| Compound | Space group | Case | Functional | Calculated band gap [eV] | lab value |
|---|---|---|---|---|---|
| Zr6SiSb2(10-10) slab | P-62m, No. 189 | film thickness 6.5 Å | PBEsol | 0.00 | - |
| cobalt phosphoselenide (CoPSe) | P21/c, No. 14 | (100) facet, film thickness 11.1 Å | HISS | 1.30 | - |
| CoNiGe | - | (10-10) film, about 11 Å thick (on the ordered crystal's own axes), with Pt for the outermost Co | r2SCAN | 0.00 | - |
| InGa2AsSb2(010) slab | Cm, No. 8 | film thickness 4.3 Å | HSE06 | 1.78 | - |
| La3Ir | Pnma | - | HSEsol+SOC | 0.00 | - |
| IrSn4 | P4/nbm, No. 125 | - | LAK | 0.00 | IrSn4 (I41/acd): band gap 0 eV (a metal, no gap) |
| Cs2PbCl2At2(100) slab | I4/mmm, No. 139 | film thickness 14.1 Å | HSEsol | 2.98 | - |
| TaNb3Mo | P-1 | (010) surface, 10.3 Å film | HISS+SOC | 0.00 | - |
| CdSn7O8 | Pmm2, No. 25 | nanosheet, 2-layer | HSE06 | 0.72 | - |
| Mg2Y2Cu(010) slab | Ibam, No. 72 | film thickness 13.5 Å | HSE06 | 0.00 | - |
| Pb2SnS3(110) slab | Pmmn, No. 59 | film thickness 11.7 Å | LDA | 0.79 | - |
| Cd5S2Se3 | Cm, No. 8 | - | r2SCAN | 1.17 | - |